Computed values

In experiments on ZrCo (Pm-3m), the volume is 16.29 Å³/atom (diffraction). When ZrCo (space group Cmcm) (non-spin-polarized) is calculated with r²SCAN, the volume is 16.0 Å³ per atom. We ran r2SCAN+U+rVV10 on K2Mn5Cl12 (space group C2/m) and found that its volume is 24.7 Å³ per atom. Measurements on Rb3MgH5 (P4/ncc) find a volume of 22.23 Å³/atom (diffraction). We ran PBE on Rb3MgH5 (space group I4/mcm) and found that its volume is 21.9 Å³ per atom. Experiment gives NaMnCl3 (R-3) a volume of 23.36 Å³/atom (diffraction). When NaMnCl3 (space group P-6c2) is calculated with r2SCAN+U, the volume is 24.5 Å³ per atom. Measurements on ZnV2O6 (C2) find a volume of 11.07 Å³/atom (diffraction). We ran r2SCAN+U on ZnV2O6 (space group I4_122) (non-spin-polarized) and found that its volume is 35.4 Å³ per atom. We ran r²SCAN on Cu2MgAl2Te5 (space group Cm) and found that its volume is 28.8 Å³ per atom. We ran PBE on MgHf2Ga2 (space group P4/mbm) and found that its volume is 19.0 Å³ per atom. We ran r2SCAN+rVV10 on TlHgF2 (space group C2/m) and found that its volume is 18.6 Å³ per atom.